DFT results

1. ZnSnN2 [P3m1]: DFT (PBE) ρ_calc 6.268 g/cm3, mean nearest-neighbour (NN) spacing 2.064 Å, unit-cell parameter a 3.422 Å, unit-cell parameter c 5.541 Å, average distance from the Sn site to the atoms in its nearest-neighbour shell 2.039 Å
2. AlN [Fm-3m]: DFT (PBEsol) ρ_calc 4.114 g/cm3, mean nearest-neighbour (NN) spacing 2.022 Å, unit-cell parameter a 4.045 Å, minimum pair distance r_min around Al sites 2.022 Å; vs experiment: a = 4.045 Å (rock-salt (B1), X-ray powder diffraction); AlN (hexagonal, P63mc): density 3.26 g/cm³ (theoretical)
3. Cd6STe5 [P-4m2]: r2SCAN meta-GGA ρ_calc 5.566 g/cm3, mean nearest-neighbour (NN) spacing 2.775 Å, unit-cell parameter a 4.572 Å, unit-cell parameter c 19.19 Å, average of the 4 shortest interatomic distances from the Cd site 2.793 Å
4. B2 RuNb [Pm-3m]: DFT (PBE) ρ_calc 10.07 g/cm3, mean nearest-neighbour (NN) spacing 2.749 Å, unit-cell parameter a 3.175 Å, average of the 8 shortest interatomic distances from the Nb site 2.749 Å; vs experiment: a = 3.185 Å (β austenite, B2, high-temperature phase)
5. AlGa4BN6 [P3m1]: DFT (PBEsol) ρ_calc 5.365 g/cm3, mean nearest-neighbour (NN) spacing 1.836 Å, unit-cell parameter a 3.081 Å, unit-cell parameter c 15.09 Å, average of the 4 shortest interatomic distances from the Al site 1.890 Å
6. PbSnMgS3 [I4mm]: DFT (PBEsol) ρ_calc 5.394 g/cm3, mean nearest-neighbour (NN) spacing 2.597 Å, unit-cell parameter a 4.023 Å, unit-cell parameter c 16.98 Å, average of the 6 shortest interatomic distances from the Mg site 2.732 Å
7. LiMgP [P4/nmm]: DFT (PBEsol) ρ_calc 2.196 g/cm3, mean nearest-neighbour (NN) spacing 2.530 Å, unit-cell parameter a 3.805 Å, unit-cell parameter c 6.497 Å, average of the 9 shortest interatomic distances from the P site 2.631 Å
8. Sr2AgO6I [Fm-3m]: DFT (PBEsol) ρ_calc 5.970 g/cm3, mean nearest-neighbour (NN) spacing 2.140 Å, unit-cell parameter a 8.257 Å, average of the 12 shortest interatomic distances from the Sr site 2.924 Å
9. chalcopyrite AgGaSe2 [I-42d]: r2SCAN meta-GGA ρ_calc 5.604 g/cm3, mean nearest-neighbour (NN) spacing 2.480 Å, unit-cell parameter a 6.009 Å, unit-cell parameter c 11.01 Å, average of the 4 shortest interatomic distances from the Se site 2.536 Å; vs experiment: density 5.84 g/cm³ (chalcopyrite, X-ray), a = 5.99 Å (powder X-ray diffraction)
10. alpha-cristobalite GeO2 [P41212]: DFT (PBE) ρ_calc 3.684 g/cm3, mean nearest-neighbour (NN) spacing 1.765 Å, unit-cell parameter a 5.085 Å, unit-cell parameter c 7.295 Å, minimum pair distance r_min around Ge sites 1.765 Å; vs experiment: a = 4.99, c = 7.06 Å (α-cristobalite type); GeO2 (rutile structure, P42/mnm): density 6.279 g/cm³ (298 K)
11. YSiGeTaO8 [I-4m2]: r2SCAN meta-GGA ρ_calc 6.005 g/cm3, mean nearest-neighbour (NN) spacing 1.770 Å, unit-cell parameter a 6.728 Å, unit-cell parameter c 6.091 Å, average of the 4 shortest interatomic distances from the Y site 2.193 Å
12. Ga4NAs3 [I-42m]: DFT (PBE) ρ_calc 5.352 g/cm3, mean nearest-neighbour (NN) spacing 2.201 Å, unit-cell parameter a 5.466 Å, unit-cell parameter c 10.75 Å, average of the 4 shortest interatomic distances from the N site 2.033 Å
13. B4N3Sb [Pmm2]: PBE+D3(BJ) ρ_calc 3.176 g/cm3, mean nearest-neighbour (NN) spacing 1.492 Å, unit-cell parameter a 2.648 Å, b-axis length 6.497 Å
14. Ta4Co6RhCu [Cm]: DFT (PBEsol) ρ_calc 13.53 g/cm3, mean nearest-neighbour (NN) spacing 2.468 Å, unit-cell parameter a 8.369 Å, b-axis length 4.761 Å, unit-cell parameter c 7.664 Å, cell angle beta (conventional cell) 90.48 °
15. Cs2PbGeCl6 [P4/mmm]: DFT (PBE) ρ_calc 3.680 g/cm3, mean nearest-neighbour (NN) spacing 2.937 Å, unit-cell parameter a 5.570 Å, unit-cell parameter c 11.03 Å, average of the 2 shortest interatomic distances from the Cl site 2.776 Å
16. GaAl2P3 [P3m1]: DFT (PBEsol) ρ_calc 2.946 g/cm3, mean nearest-neighbour (NN) spacing 2.363 Å, unit-cell parameter a 3.861 Å, unit-cell parameter c 9.456 Å, average of the 4 shortest interatomic distances from the P site 2.364 Å
17. L12 Au3Cu, uniaxial strain ε = +2% along [001]: r2SCAN meta-GGA ρ_calc 16.76 g/cm3, mean nearest-neighbour (NN) spacing 2.814 Å, shortest Cu–neighbor distance in the first coordination shell 2.814 Å, distance from Cu to its farthest first-shell neighbor 2.855 Å, mean strain normal to the load axis -0.832 %
18. Mg2Sn3O5 [R3m]: DFT (PBEsol) ρ_calc 5.250 g/cm3, mean nearest-neighbour (NN) spacing 2.094 Å, unit-cell parameter a 3.293 Å, unit-cell parameter c 48.98 Å, average of the 4 shortest interatomic distances from the Sn site 2.325 Å
19. Y2Cr2O3S3 [P-4m2]: DFT (PBEsol) ρ_calc 4.492 g/cm3, mean nearest-neighbour (NN) spacing 2.176 Å, unit-cell parameter a 3.691 Å, unit-cell parameter c 11.56 Å, average of the 5 shortest interatomic distances from the Cr site 2.068 Å
20. CsAsF6 [R-3]: r2SCAN meta-GGA ρ_calc 3.934 g/cm3, mean nearest-neighbour (NN) spacing 1.915 Å, unit-cell parameter a 7.710 Å, unit-cell parameter c 7.915 Å, average of the 12 shortest interatomic distances from the Cs site 3.198 Å; vs experiment: a = 7.723 Å (single crystal, single-crystal X-ray diffraction)
21. BiRuTi2O6 [R3]: DFT (PBE) ρ_calc 7.091 g/cm3, mean nearest-neighbour (NN) spacing 2.030 Å, unit-cell parameter a 5.511 Å, unit-cell parameter c 13.40 Å, average distance from the Ti site to the atoms in its nearest-neighbour shell 2.006 Å
22. NaYbTe2 [R-3m]: DFT (PBE) ρ_calc 5.993 g/cm3, mean nearest-neighbour (NN) spacing 3.106 Å, unit-cell parameter a 4.369 Å, unit-cell parameter c 22.69 Å, average of the 6 shortest interatomic distances from the Te site 3.155 Å
23. YMnGa [P4/nmm]: DFT (PBEsol) ρ_calc 6.247 g/cm3, mean nearest-neighbour (NN) spacing 2.663 Å, unit-cell parameter a 4.078 Å, unit-cell parameter c 6.828 Å, average of the 4 shortest interatomic distances from the Ga site 2.504 Å
24. ordered Zr0.5Hf0.5S2 [Cmmm]: DFT (PBEsol) ρ_calc 4.935 g/cm3, mean nearest-neighbour (NN) spacing 2.500 Å, unit-cell parameter a 8.554 Å, b-axis length 8.561 Å, unit-cell parameter c 3.658 Å, average of the 6 shortest interatomic distances from the Zr site 2.536 Å
25. ZrSi3O8 [C222]: DFT (PBEsol) ρ_calc 4.206 g/cm3, mean nearest-neighbour (NN) spacing 1.806 Å, unit-cell parameter a 5.122 Å, b-axis length 9.069 Å, unit-cell parameter c 5.158 Å, average of the 6 shortest interatomic distances from the Si site 1.817 Å
26. Co5Pd3Si2Ge2 [Pmm2]: DFT (PBE) ρ_calc 8.931 g/cm3, mean nearest-neighbour (NN) spacing 2.375 Å, unit-cell parameter a 3.967 Å, b-axis length 5.258 Å, unit-cell parameter c 7.268 Å, average distance from the Pd site to the atoms in its nearest-neighbour shell 2.721 Å
27. AgCuSn2 [Pmma]: DFT (PBEsol) ρ_calc 8.316 g/cm3, mean nearest-neighbour (NN) spacing 2.663 Å, unit-cell parameter a 5.303 Å, b-axis length 4.170 Å, unit-cell parameter c 7.384 Å, average of the 8 shortest interatomic distances from the Ag site 2.809 Å
28. D019 WCo3: DFT (PBEsol) ρ_calc 13.45 g/cm3, mean nearest-neighbour (NN) spacing 2.463 Å, unit-cell parameter a 5.044 Å, unit-cell parameter c 4.043 Å, average of the 12 shortest interatomic distances from the Co site 2.502 Å; vs experiment: a = 5.12, c = 4.12 Å (DO19)
29. KTiPCl [R3m]: DFT (PBEsol) ρ_calc 2.917 g/cm3, mean nearest-neighbour (NN) spacing 2.668 Å, unit-cell parameter a 3.704 Å, unit-cell parameter c 22.05 Å, average of the 3 shortest interatomic distances from the Cl site 2.748 Å
30. LaAlO3 [I4/mcm]: DFT (PBEsol) ρ_calc 6.588 g/cm3, mean nearest-neighbour (NN) spacing 2.022 Å, unit-cell parameter a 5.329 Å, unit-cell parameter c 7.593 Å, minimum pair distance r_min around Al sites 1.898 Å; vs experiment: LaAlO3 (rhombohedral perovskite, R-3c): density 6.51 g/cm³
31. Co3Ru3Ni2 [Pmm2]: DFT (PBEsol) ρ_calc 10.91 g/cm3, mean nearest-neighbour (NN) spacing 2.488 Å, unit-cell parameter a 2.549 Å, b-axis length 3.548 Å, unit-cell parameter c 10.05 Å, average of the 12 shortest interatomic distances from the Ru site 2.525 Å
32. cubic CsMnF3 [Pm-3m]: DFT (PBE) (remark: not the ground state) ρ_calc 4.824 g/cm3, mean nearest-neighbour (NN) spacing 2.374 Å, unit-cell parameter a 4.384 Å, average of the 12 shortest interatomic distances from the Cs site 3.100 Å; vs experiment: a = 4.331 Å (cubic perovskite (CsMnF3 II), high-pressure phase quenched to ambient conditions)